First-principles data

Task: estimate the rev-vdW-DF2 result for neutral antisite Te on the Bi sublattice in AlSb2BiTe5 (P3m1) (36-atom cell).
Answer: mean density of states in a window of roughly ±0.4 eV centred on EF 0.386 states/eV per atom

Task: estimate the revPBE result for the (100) surface of TiWO5 (Pmn21) (9.5 Å film).
Answer: IP 6.32 eV

Q: What does Stillinger-Weber (force field) give for Zn7HgS8 (Pm)?
A: The Hill-averaged shear modulus GH is 24.77 GPa and the polycrystalline Young's modulus (Hill) is 67.51 GPa.

Task: estimate the GGA-PBE result for Heusler SnCo2V (remark: doubtful).
Answer: mean density of states in a window of roughly ±0.4 eV centred on EF 0.901 states/eV per atom and spin polarisation of the electronic states near the Fermi level 50.15 %

Q: What does r²SCAN+rVV10 give for a neutral W interstitial in WMo3S3Se5 (P3m1) (36-atom cell, from the pure elements) (remark: doubtful: it includes the strain energy of another functional's geometry)?
A: The defect formation enthalpy ΔHf is 4.71 eV.

Task: estimate the GGA-PBE result for a neutral O interstitial in Cd3S2Te (P3m1) (under -3% of biaxial strain in the (0001) plane (on the ordered crystal's own axes), 24-atom cell).
Answer: computed largest gap near EF 0.308 eV and computed HOMO-LUMO energy gap ΔEHL 0.000 eV

Task: estimate the GGA-PBE result for a neutral O vacancy (site 3 of 4) in Mg5ZnO6 (P2/m) (24-atom cell).
Answer: mean radial shift ⟨Δr⟩ of the defect's first neighbours (negative if inward) -0.035 Å and max. displacement of host atoms 0.273 Å

Task: estimate the r²SCAN result for I substituting for S (site 3 of 4) in NbW2S4Se2 (Cm) (1 in 12) (remark: doubtful: it includes the strain energy of another functional's geometry).
Answer: substitutional energy 1.12 eV

Task: estimate the HSE06@PBE result for the (11-20) surface plane of wurtzite magnesium telluride (11.4 Å film).
Answer: IP 6.33 eV

Task: estimate the revTPSS result for the (010) surface plane of orthorhombic caesium lead bromide (4.5 Å film).
Answer: electron affinity 2.33 eV

Task: estimate the GGA-PBE result for the (10-10) surface plane of wurtzite zinc monosulfide (6.7 Å film).
Answer: computed minimum direct band gap 2.341 eV
When bulk ZnS (2H, P63mc) is measured, the band gap is 3.91 eV (2 K, gap at Gamma).

Task: estimate the vdW-DF-cx result for the (001) surface plane of NiPd (Pmmn) (5.4 Å film).
Answer: computed bandgap energy 0.00 eV

Task: estimate the PBE+D3(BJ) result for an atomically thin sheet of rhombohedral moly disulfide (4 layers).
Answer: cleaving energy 0.56 J/m^2

Task: estimate the GGA-PBEsol result for OsSbS (P2_1/c).
Answer: shortest interatomic contact 2.329 Å

Task: estimate the DFT-LDA result for InScN2 (R-3m).
Answer: computed largest gap near EF 1.782 eV and computed HOMO-LUMO energy gap ΔEHL 1.782 eV

Q: What does r²SCAN+rVV10 give for GaInCu2Se4 (I-42m)?
A: The Hill-averaged shear modulus GH is 26.86 GPa, the polycrystalline Young's modulus (Hill) is 71.36 GPa, the alloy formation enthalpy from the P-4m2 parent compounds CuInSe2 and CuGaSe2 is -2.212 meV atom⁻¹, the ν_VRH is 0.329, the longitudinal wave velocity of the polycrystalline aggregate is 4.291 km s⁻¹ and the transverse elastic wave velocity in the polycrystal is 2.168 km s⁻¹.

Task: estimate the HSE result for the (100) surface plane of GaAl2As3 (I-4m2) (6.0 Å film).
Answer: electron affinity 4.83 eV

Q: What does r²SCAN+SOC give for neutral antisite Cu on the Ir sublattice in Al2CuIr (Cmme) (32-atom cell, from the pure elements) (remark: doubtful: it includes the strain energy of another functional's geometry)?
A: The defect formation enthalpy ΔHf is 3.00 eV.

Q: What does HSE give for MnCr2O4 (F-43m)?
A: The computed largest gap near EF is 3.717 eV, the computed HOMO-LUMO energy gap ΔEHL is 3.717 eV and the maximum local spin moment is 4.006 μB.
Measurements on MnCr2O4 (Fd-3m) find a band gap of 2.5 eV (single crystal, 10 K, optical conductivity onset from reflectivity).

Task: estimate the GLLB-SC result for CuAu-type GaInP2.
Answer: directionally averaged hole effective mass (harmonic mean) 0.219 m_0

Task: estimate the PET-MAD-S 1.6 (machine-learned potential) result for TiZrHfN3 (Imm2).
Answer: Hill-averaged shear modulus GH 136.8 GPa, polycrystalline Young's modulus (Hill) 341.2 GPa, ν_VRH 0.246, longitudinal wave velocity of the polycrystalline aggregate 6.761 km s⁻¹, transverse elastic wave velocity in the polycrystal 3.921 km s⁻¹ and Debye temperature derived from elastic moduli 579.4 K

Task: estimate the PBEsol0 result for Sn3ZrHf2N8 (C2/m) (remark: doubtful: it includes the strain energy of another functional's geometry).
Answer: alloy formation enthalpy from the R-3m parent compounds Hf3Sn3N8 and Zr3Sn3N8 0.612 meV atom⁻¹

Q: What does GGA-PBEsol give for the (100) surface plane of Ta2AsP (Imm2) (6.7 Å film)?
A: The γ_surf is 2.67 J/m^2.

Task: estimate the DFT-LDA result for hcp Ag (P63/mmc).
Answer: mean density of states in a window of roughly ±0.2 eV centred on EF 0.276 states/eV per atom and average vF 13.40 10⁵ m/s